{"compound": "YSe2", "space_group": "P4/nmm", "method": "PET-OMat-S (machine-learned potential)", "volume [Å³ per atom]": 23.0}
{"compound": "BaYPdNiO5", "space_group": "P4mm", "method": "DFT (PBEsol)", "volume [Å³ per atom]": 12.6}
{"compound": "wurtzite-derived Mg₂PN₃", "system": "under uniaxial strain of +1.5% in the [001] direction", "method": "N12", "volume [Å³ per atom]": 10.6, "experiment": "unstrained Mg2PN3 (Cmc21): volume = 10.87 Å³/atom (diffraction)"}
{"compound": "BaTaP2", "space_group": "R-3m", "method": "DFT (PBEsol)", "volume [Å³ per atom]": 21.5}
{"compound": "Pt₈Cu", "space_group": "I4/mmm", "method": "r2SCAN+SOC", "volume [Å³ per atom]": 14.9}
{"compound": "TeAs2", "space_group": "P-3m1", "system": "-0.75% uniaxial strain along [1-100]", "method": "r2SCAN+D3(BJ)", "volume [Å³ per atom]": 24.7}
{"compound": "Ca₂SnO₄ (calcium orthostannate)", "space_group": "Pbam", "system": "biaxially strained by -1.5% in the (001) plane", "method": "DFT (PBEsol)", "volume [Å³ per atom]": 12.7, "experiment": "unstrained Ca2SnO4 (Pbam): volume = 13.02 Å³/atom (diffraction)"}
{"compound": "LaZr₂Sn", "space_group": "Cmcm", "method": "MACE-MPA-0 (machine-learned potential)", "volume [Å³ per atom]": 27.9}
{"compound": "GaPdMn₂N", "space_group": "P4/mmm", "method": "MS-PBEl", "remark": "not the ground state; doubtful: it relaxed to a cell whose proportions differ from the given one's by over 8%", "volume [Å³ per atom]": 13.0}
{"compound": "SnSi4Ge4C", "space_group": "Cm", "system": "+2.25% biaxial strain in the (100) plane", "method": "r2SCANh+SOC", "volume [Å³ per atom]": 20.5}
{"compound": "Mg₂Pb₂SnSe₅", "space_group": "I4/mmm", "system": "P = 2 GPa", "method": "PET-OMAD-S (machine-learned potential)", "volume [Å³ per atom]": 24.2}
{"compound": "Hf₅Ga₂C₃", "space_group": "R3̄m", "system": "biaxially strained by -0.8% in the (101̄0) plane", "method": "DFT (r2SCAN)", "volume [Å³ per atom]": 15.2}